Task: estimate the vdW-DF-cx result for Sc3Ir2Ni intermetallic (space group P4/mmm, #123).
Answer: volume 16.0 Å³/atom

Task: estimate the PET-MAD-S 1.6+D3(BJ) (machine-learned potential) result for Y2CF2 (space group P-3m1, #164).
Answer: volume 14.7 Å³/atom

Task: estimate the r2SCAN result for BaMgAu2Cd (space group C2).
Answer: volume 25.5 Å³/atom

Experimentally, BaZn2Si2O7 (Cmc21) has a volume of 13.93 Å³/atom (diffraction).
Q: What does PBEsol give for BaZn2Si2O7 (space group Cmcm, #63)?
A: The volume is 14.0 Å³/atom.